Calculated properties

Formula & Symmetry & System & Theory & Remark & Result & experimental value \\
\hline
RbMgBi & P4/nmm, no. 129 & - & PBEsol0 & - & V/N 34.7 Å³ per atom & - \\
Ta$_3$Sn & P4/mmm, no. 123 & - & N12 & - & ΔH$_f$ -0.04 eV per atom & - \\
TiRhGe & P$\bar{6}$2m, no. 189 & - & r²SCAN & - & density ρ 8.205 g/cm³; average nearest-neighbour interatomic distance 2.534 Å; cell length a 6.417 Å; lattice parameter c 3.803 Å; Rh-site bond length averaged over the 4 nearest neighbours 2.469 Å & - \\
MnCo & Pmma & -0.5% biaxial strain in the (001) plane & PBEsol & - & near-Fermi-level density of states (DOS, window half-width ≈ 0.2 eV) 0.942 states/eV per atom; mean Fermi velocity ⟨v$_F$⟩ 2.865 10⁵ m/s; energy relative to the unstrained structure 0.965 meV per atom; average in-plane stress (tensile positive) -3.375 GPa & - \\
ordered Al$_{0.25}$In$_{0.75}$Se & Pm$\bar{3}$m, no. 221 & at the lattice parameters of AlIn$_3$Te$_4$ & PET-OMat-S (machine-learned potential) & without LO-TO splitting & highest-frequency Γ mode without LO–TO splitting 104 cm⁻¹ & - \\
Zn5S2Se2Te & Imm2 & - & PBEsol & - & incompressibility 66 GPa & - \\
MgTiSe$_3$ & R$\bar{3}$, no. 148 & - & PBEsol & - & ΔH$_f$ -1.09 eV per atom & - \\
HfNb$_3$CN$_3$ & Amm2, no. 38 & - & SevenNet-l3i5 (machine-learned potential) & without LO-TO splitting & highest-frequency Γ mode without LO–TO splitting 649 cm⁻¹ & - \\
ordered Al$_{1.25}$Ga$_{0.75}$O$_3$ & P1, no. 1 & - & r²SCAN & - & V/N 8.7 Å³ per atom & - \\
chalcopyrite copper indium diselenide & I$\bar{4}$2d, no. 122 & - & r2SCAN+SOC & - & V/N 24.6 Å³ per atom & volume = 24.24 Å³/atom (diffraction) \\
HfZr$_2$N & Immm, no. 71 & - & HSE06 & without LO-TO splitting & highest-frequency Γ mode without LO–TO splitting 571 cm⁻¹ & - \\
Zr$_2$Ti$_3$Ir & R$\bar{3}$m, no. 166 & - & MACE-MPA-0 (machine-learned potential) & without LO-TO splitting & highest-frequency Γ mode without LO–TO splitting 214 cm⁻¹ & - \\
ScGa4N5 & I-4m2 & - & B3PW91 & - & theoretical direct gap E$_g$,dir 3.562 eV & - \\
KBa$_2$BiO$_5$ & Immm, no. 71 & biaxial ε$_∥$ = -3%, (010) plane & r²SCAN & - & energy relative to the unstrained structure 18.98 meV per atom; average in-plane stress (tensile positive) -5.537 GPa & - \\
CaZr$_2$Ir$_2$ & Fmmm, no. 69 & - & r²SCAN & - & near-Fermi-level density of states (DOS, window half-width ≈ 0.4 eV) 0.634 states/eV per atom; max. Γ phonon freq. (computed cell) 269.9 cm⁻¹ & - \\
V$_2$Mn$_3$Al & Cmmm, no. 65 & under uniaxial strain of +1.6% in the [100] direction, other dimensions fixed & PET-OMat-S (machine-learned potential) & without LO-TO splitting & highest-frequency Γ mode without LO–TO splitting 383 cm⁻¹ & - \\
Be2Zn2STe3 & Pmm2 & - & GLLB-SC & doubtful & average electron effective mass 0.27 m_0 & - \\
PdSn & P2$_1$3, no. 198 & - & r²SCAN & - & density ρ 9.987 g/cm³; average nearest-neighbour interatomic distance 2.808 Å; cell length a 5.310 Å; Sn-site bond length averaged over the 7 nearest neighbours 2.842 Å & - \\
Na$_2$CdSnSeS$_3$ & P1, no. 1 & - & MACE-MPA-0 (machine-learned potential) & - & V/N 28.6 Å³ per atom & - \\
Rb$_2$NaInI$_3$Cl & Pm, no. 6 & - & HSE06 & - & ΔH$_f$ -1.42 eV per atom & - \\
Sn$_2$Ge$_2$Se$_3$Te & Pm, no. 6 & under uniaxial strain of +1.5% in the [010] direction & r2SCAN+rVV10 & without LO-TO splitting & highest-frequency Γ mode without LO–TO splitting 211 cm⁻¹ & - \\
Sr$_2$Ir$_2$GaSi & P4mm, no. 99 & - & PBEsol & - & V/N 22.4 Å³ per atom & - \\
ZrS3 & P21/m & -2% uniaxial strain along [100] & HSE06+D3 & - & cell length a 5.021 Å; lattice parameter b 3.630 Å; lattice parameter c 9.186 Å; density ρ 3.743 g/cm³; average nearest-neighbour interatomic distance 2.323 Å; minimum first-shell distance around Zr 2.597 Å & ZrS3 (P21/m): a = 5.124, b = 3.624, c = 8.98 Å (diffraction, on the paper's own axes); unstrained ZrS3 (monoclinic, P21/m): density = 3.66 g/cm³ (298 K) \\
Ba4BiAsO8 & Cmmm & +0.75% uniaxial strain along [100] & HSE06 & - & d$_{max}$ from Bi to its first coordination shell 2.312 Å; average Poisson strain -0.218 % & - \\
BaZrSb$_2$O$_8$ & P$\bar{3}$m1, no. 164 & at the lattice parameters of BaZrP$_2$O$_8$ & PBEsol0 & - & theoretical direct gap E$_g$,dir 5.376 eV & - \\
Al$_4$NSb$_3$ & I$\bar{4}$2m, no. 121 & - & r²SCAN & - & V/N 22.9 Å³ per atom & - \\
ZnHfO3 & Amm2 & - & r²SCAN & doubtful: two programs disagree under PBEsol & softest optical mode frequency at q = 0 (negative if unstable) 36.67 cm⁻¹ & - \\
BeMgCd$_2$Se$_4$ & P$\bar{4}$2m, no. 111 & - & PBEsol & - & low-frequency dielectric constant 9.5 & - \\
TiV2Mo & F-43m & - & rSCAN & - & V/N 14.5 Å³ per atom & - \\
TiAl$_3$ (titanium trialuminide) & Pmmm, no. 47 & - & HSE06 & - & near-Fermi-level density of states (DOS, window half-width ≈ 0.2 eV) 0.328 states/eV per atom & - \\
Mg$_2$AgZnHg$_2$ & C2/m, no. 12 & - & r²SCAN & - & density ρ 8.670 g/cm³; average nearest-neighbour interatomic distance 2.818 Å; cell length a 9.123 Å; lattice parameter b 5.859 Å; lattice parameter c 5.369 Å; β (conventional cell) 123.7 ° & - \\
Sc$_2$Al$_2$GeO$_8$ & C2/m, no. 12 & - & PBEsol & - & low-frequency dielectric constant 13.1 & - \\